First-principles data

| compound | space group | system | method | result | observed |
|---|---|---|---|---|---|
| tin monoxide | Pca2$_{1}$ | - | r2SCAN+rVV10 | volume 19.0 Å³ per atom | SnO (P4/nmm): volume 17.48 Å³/atom (diffraction) |
| BiInS$_{6}$Y$_{2}$ | Ibca | (101) surface | DFT-r2SCAN | surface energy 0.54 J/m² | - |